## orthorhombic Cu₂Fe₃CrO₈ (P222₁)
r²SCAN results
cell volume per atom: 10.3 Å³ per atom

## orthorhombic Na₂GeS₃ (Cmc2₁)
r²SCAN results
cell volume per atom: 24.9 Å³ per atom

## triclinic Y₂BiO₅ (P1)
r2SCAN+rVV10 results
cell volume per atom: 14.3 Å³ per atom

## Sr3O2(SO4) (Cmc21)
r²SCAN results
cell volume per atom: 17.0 Å³ per atom

## tetragonal LiCoF₄ (I4₁md)
r2SCAN+U results
cell volume per atom: 10.5 Å³ per atom
expt.: LiCoF4 (P21/c): volume 10.65 Å³/atom (diffraction)

## orthorhombic MnP (Pnma)
GGA-PBEsol results
cell volume per atom: 11.1 Å³ per atom
expt.: volume 12.34 Å³/atom (diffraction)

## tetragonal Zn₂Ga₂O₅ (I4/mmm)
r²SCAN results
cell volume per atom: 11.9 Å³ per atom

## monoclinic Si₂Te₃ (C2/c)
rev-vdW-DF2 results
cell volume per atom: 32.0 Å³ per atom

## monoclinic MgMo₂Se₇ (P2₁)
r2SCAN+rVV10 results
cell volume per atom: 23.4 Å³ per atom

## monoclinic Ba₇Lu₃Bi₅O₂₄ (P2₁/m)
r²SCAN results
cell volume per atom: 15.7 Å³ per atom

## tetragonal Mg₄In₁₄Sb₁₇ (I4̄m2)
r2SCAN+rVV10 results
cell volume per atom: 33.9 Å³ per atom

## cubic Mn₃Al (Pm3̄m)
r²SCAN results
cell volume per atom: 14.0 Å³ per atom